Simulation summary

Task: estimate the r²SCAN result for Bi1 Pb1 Tl2 (space group #123).
Answer: shear modulus μ 9 GPa and E-modulus 25 GPa

Task: estimate the r2SCAN+rVV10 result for Ga1 Sb1 Sr4 (space group #31).
Answer: shear modulus μ 15 GPa and E-modulus 38 GPa

Task: estimate the r²SCAN result for Cu5Zn8 (space group I-43m).
Answer: shear modulus μ 71 GPa and E-modulus 179 GPa
Measurements on Cu5Zn8 (I-43m) find a Young's modulus of 186.8 GPa (polycrystal, film, nanoindentation).

Q: What does r²SCAN give for Co7 Ge1 (space group #25)?
A: The shear modulus μ is 84 GPa and the E-modulus is 222 GPa.